Computed values

In the lab, WSi2 (I4/mmm) shows a highest zone-centre phonon of 450 cm⁻¹ (film, Raman scattering). Calculations on tetragonal tungsten silicide (I4/mmm, no. 139) (biaxially strained by -2.25% in the (100) plane) with PET-OMat-S (machine-learned potential) (remark: without LO-TO splitting) yield a highest zone-center phonon of 469 cm⁻¹.